First-principles data

In₅AlN₆ (space group Cm, monoclinic)
functional: DFT-LDA
calculated minimum direct band gap: 0.146 eV

Ag₃AsSe₃ (space group R3c, rhombohedral), (0001) biaxial strain, ε = -3%
functional: PBE+D3(BJ)
calculated minimum direct band gap: 0.943 eV

BN (space group P-6m2), +2% biaxial strain in the (0001) plane, other dimensions held
functional: GW (G₀W₀@PBEsol)
calculated minimum direct band gap: 5.882 eV
measured: BN (hexagonal (layered), P63/mmc): smallest direct gap 6.42 eV (film, 300 K, photocurrent excitation spectroscopy)

CoPtAl₅ (space group Cm, monoclinic)
functional: DFT (PBEsol)
mean Pt-site bond distance (CN = 12): 2.760 Å

Cu3VSe2S2 (space group Cmm2), -1.2% biaxial strain in the (010) plane
functional: r2SCAN meta-GGA
lattice parameter a: 7.526 Å
unit-cell edge length b: 7.960 Å
c: 5.410 Å
crystal density: 4.751 g/cm3
⟨dNN⟩: 2.263 Å
smallest first-neighbour distance of selenium: 2.343 Å

BaMn2As2 (space group I4/mmm)
functional: r2SCAN meta-GGA
calculated minimum direct band gap: 0.511 eV

TiZr3O8 (space group C222)
functional: MACE-MPA-0+D3(BJ) (machine-learned potential)
lowest optical phonon frequency at Γ (imaginary shown as negative): 75.28 cm^-1

ordered Mg₀.₂₅Zn₀.₇₅O (space group Pmn2₁, orthorhombic)
functional: rigid-ion Morse (force field)
mean atomic volume: 11.7 Å^3/atom

Pb₃HfNb₂O₉ (space group Cmmm, orthorhombic), (001) biaxial strain, ε = +2.4%
functional: DFT (PBEsol)
remark: doubtful
strain energy Es: 16.93 meV per atom

NbCrCN (space group P3m1, trigonal), +3% (112̄0) biaxial strain, out-of-plane dimension fixed
functional: DFT (PBE)
electronic density of states near the Fermi level (within about 0.2 eV): 0.209 states/eV per atom
strain energy Es: 39.59 meV per atom
mean in-plane stress σ∥ (positive = tensile): 20.52 GPa

Ba₂YTaO₆ (space group Fm3̄m, cubic), -1% [110] uniaxial strain
functional: DFT (PBE)
static dielectric constant: 59.7
measured: unstrained Ba2YTaO6 (Fm-3m): static permittivity 37.3 (ceramic, microwave frequency)

PdCo₃ (space group Pm3̄m, cubic)
functional: DFT (PBE)
Debye temperature derived from elastic moduli: 451.6 K

InGaPAs (space group Cm)
functional: DFT (PBEsol)
mean atomic volume: 23.9 Å^3/atom

Lu₂NiB₂ (space group P4/mbm, tetragonal)
functional: DFT (PBE)
formation energy per atom: -0.35 eV atom⁻¹

ordered Hf₀.₅Ti₀.₅VO₄ (space group Imm2, orthorhombic), (001) biaxial strain, ε = +0.8%
functional: LAK
electronic density of states near the Fermi level (within about 0.4 eV): 0.305 states/eV per atom
spin polarisation near the Fermi level: 99.98 %
maximum atom-resolved spin moment: 1.086 μ_B

FeCrO₄, 2D slab, uniaxial strain of -3% in the sheet plane, transverse to the shortest primitive vector
functional: DFT (PBEsol)
electronic density of states near the Fermi level (within about 0.2 eV): 1.101 states/eV per atom
spin polarisation near the Fermi level: -22.48 %
maximum atom-resolved spin moment: 1.912 μ_B
strain energy Es: 6.716 meV per atom
2D uniaxial stress σ (positive in tension): -2.940 N/m

MgCuO₂ (space group P6̄m2, hexagonal)
functional: DFT (PBE)
formation energy per atom: -1.59 eV atom⁻¹

Cu₂PtV₂O₇ (space group Imma, orthorhombic)
functional: r2SCAN meta-GGA
total magnetic moment per atom: 0.00 μB per atom

MgCd2ZnSe4 (space group Pm)
functional: DFT (PBE)
harmonic mean of the directional hole effective masses: 0.292 m_0

PbS₂O₅ (space group P2₁/c, monoclinic)
functional: DFT (PBE)
harmonic mean of the directional hole effective masses: 1.545 m_0

ZrMoN₂ (space group Pnnm, orthorhombic)
functional: DFT (PBEsol)
calculated Eg: 0.00 eV

NiAs-type NbS (space group P63/mmc)
functional: DFT (PBEsol)
mean atomic volume: 15.1 Å^3/atom
measured: volume 15.42 Å³/atom (diffraction)

Y₃Sc₂AlN₆ (space group P3m1, trigonal), ordering with P3m1 symmetry, 14% of pairs unlike
functional: DFT (PBE)
configurational energy relative to the ordered P3m1 structure containing 29% unlike pairs: 6.395 meV per atom

PdCoTe₂Se₂ (space group P2/m, monoclinic)
functional: PET-OMat-S (machine-learned potential)
formation energy per atom: -0.28 eV atom⁻¹